First-principles data

According to PET-MAD-S 1.6+D3(BJ) (machine-learned potential), TiZrS4 in P3m1 (-1.5% uniaxial strain along [11-20]) has a strain energy per atom of 1.928 meV/atom and a uniaxial stress (tension positive) of -1.967 GPa. According to MACE-MPA-0 (machine-learned potential), LaNbO4 in P2/c has an incompressibility of 127 GPa. Experimentally, LaNbO4 (C2/c) has a bulk modulus of 111 GPa (high-pressure study to 3.3 GPa). According to PBEsol, Sc4HfZrO10 in Amm2 (under biaxial strain of -0.5% in the (001) plane) (remark: doubtful: the differences between the cells may be largely numerical noise or rounding) has an electron effective mass m* of 2.27 m₀. According to PBEsol, Fe2PtPd3Ni2 in Amm2 (uniaxial strain ε = +3.6% along [010]) has a density of states N(E) averaged over approximately EF ± 0.2 eV of 0.842 states/eV per atom, a spin polarization near the Fermi level of -60.63 %, a largest on-site spin moment of 3.131 μ_B, a strain energy per atom of 8.340 meV/atom and a uniaxial stress (tension positive) of 5.901 GPa. According to LDA, cubic perovskite CsTlCl3 in Fm-3m has an electron effective mass m* of 0.21 m₀. According to HSE06, VSTe in P3m1 has a largest on-site spin moment of 1.774 μ_B. According to PBEsol, KLaCrO3 in C2 (under biaxial strain of +0.8% in the (001) plane) has a net spin moment of 0.00 Bohr magnetons per atom. According to PBE, V3CrO8 in C2/m (under biaxial strain of -1.5% in the (100) plane) has an a-axis lattice constant of 9.295 angstrom, a lattice constant b of 5.627 angstrom, a lattice parameter c of 4.503 angstrom, a density ρ of 4.693 g/cm³, a mean distance to the closest neighbouring atom of 1.899 angstrom and a minimum first-shell distance around O of 1.880 angstrom. At the HSE06 level, ordered Zr0.5Ti0.5O2 in Pmmm shows a computed smallest valence-to-conduction band gap at the same k-point of 3.425 eV. Measurements on Zr0.5Ti0.5O2 (alloy, Pbcn) find a band gap of 3.65 eV (diffuse reflectance at room temperature). At the PBEsol level, Mg3WS6 in Fm-3m shows an enthalpy of formation of -0.35 eV/atom. At the PBE level, ordered Mg0.375Hg0.625O in Pm shows an enthalpy of formation of -1.06 eV/atom. According to PBE, cubic perovskite PbHfO3 (at 8 GPa) has a volume per atom of 13.8 A^3/atom. Experimentally, PbHfO3 (Pbam) at ambient pressure has a volume of 14.10 Å³/atom (100 K, diffraction).